euclase (BeAlSiO5H) was studied in r2SCAN meta-GGA, where its average volume per atom equals 8.7 Å³/atom. Experiment gives it a volume of 8.67 Å³/atom (diffraction).
Within r2SCAN meta-GGA, PtCa (space group Cmcm) is found to have a heat of formation of -0.94 eV atom⁻¹.
Within r2SCAN meta-GGA, the (11-21) surface of HfSn2 (space group P6222) (remark: on (11−21), with the saddle 0.48 eV below the gas) is found to have a kinetic barrier to dissociative adsorption of H2O gas with the r2SCAN meta-GGA of 0.00 eV.
Cs2Sr3Cl8 (space group C2/m) was studied in HSE06 hybrid DFT, where its theoretical energy band gap equals 6.52 eV.
Within r2SCAN meta-GGA, a GaCu2BSe4(110) slab (space group I-4) is found to have a surface energy γ of 0.37 J m-2.
Within r2SCAN meta-GGA, a HfSc4N5(001) slab (space group I4/mmm) is found to have a surface energy γ of 1.48 J m-2.
IrMn3Hf2 (space group P63/mmc) was studied in r2SCAN meta-GGA, where its average volume per atom equals 15.9 Å³/atom.
The (001) surface of La16Si11Sb (space group P-4) was studied in r2SCAN meta-GGA, where its surface energy γ equals 0.94 J m-2.
Within RPA, on RPBE's structures, a D019 SnFe3(0001) slab (space group P63/mmc) (sites: 1) is found to have a RPA adsorption energy of O of -0.21 eV.
Within r2SCAN for the defects, against the other code's G0W0 band edges, ZnCdMg2S4 (space group I-42m) is found to have a p-type pinning level above the G0W0 valence band edge of 0.97 eV and an n-type Fermi-level limit below the G₀W₀ conduction band edge of -0.26 eV.
Within r2SCAN meta-GGA, HfGeSe (space group P4/nmm) is found to have an elongation of the equilibrium morphology of 1, a degree of flatness of the equilibrium particle shape of 3.718, a percentage of total facet area from the dominant form in the equilibrium morphology of 64 %, a surface energy weighted by Wulff facet area fractions of 0.57 J m-2, an energy of formation of a 5 nm nanocrystal of -0.930 eV atom⁻¹ and a sphericity of the Wulff shape of 0.70.
Bi4Pt4Ba3 (space group Immm) was studied in r2SCAN meta-GGA, where its average volume per atom equals 29.6 Å³/atom.
TaSb3O7 (space group C2221) was studied in HSE06 with spin-orbit coupling where it matters, at 300 K, where its conduction-band DOS effective mass from HSE06 equals 0.88 m_e.
Within the study of doping limits (r2SCAN, against HSE06's band edges), IrSnSe (space group Pbca) is found to have a p-type dopability limit above the valence band edge of -0.14 eV, an n-type Fermi-level pinning position below the conduction band edge of -0.27 eV and a doping limit (lesser of n-type and p-type) of -0.27 eV.
CrOF (space group Pmmn) was studied in r2SCAN+rVV10, where its exfoliation energy per unit area equals 26.2 meV/Å^2.
Zr8N7 (space group P4/mmm) (spin-paired calculation) was studied in r2SCAN meta-GGA, where its average volume per atom equals 12.9 Å³/atom.
LiMoO6P (space group Pna21) was studied in derived from HSE06, and from the study of self-trapping (r2SCAN, with the carrier's self-interaction removed), where its theoretical band-gap energy reduced by the depth of the small hole polaron level equals 2.13 eV.
Ba7MgMn4Fe4O24 (space group Cm) was studied in r2SCAN meta-GGA, where its average volume per atom equals 12.4 Å³/atom.
Within r2SCAN meta-GGA, Ti24CdBa15O64 (space group Cm) is found to have an average volume per atom of 14.3 Å³/atom.
NbNiB2 (space group Pnma) was studied in r2SCAN meta-GGA, where its elongation of the equilibrium morphology equals 1.03, its degree of flatness of the equilibrium particle shape equals 1.04, its percentage of total facet area from the dominant form in the equilibrium morphology equals 29 %, its surface energy weighted by Wulff facet area fractions equals 2.978 J m-2, its energy of formation of a 5 nm nanocrystal equals -0.446 eV atom⁻¹ and its sphericity of the Wulff shape equals 0.95.
The (001) surface of Sc6Co5 (space group Immm) was studied in r2SCAN meta-GGA, where its E_vac − E_F equals 3.33 eV.
Within r2SCAN meta-GGA, the (210) surface of C15 TaV2 (space group Fd-3m) is found to have an E_vac − E_F of 3.77 eV.
an InPd2(210) slab (space group Pnma) was studied in r2SCAN meta-GGA, where its E_vac − E_F equals 4.56 eV.
behierite (tantalum orthoborate) was studied in r2SCAN+rVV10, where its heat of formation equals -2.99 eV atom⁻¹.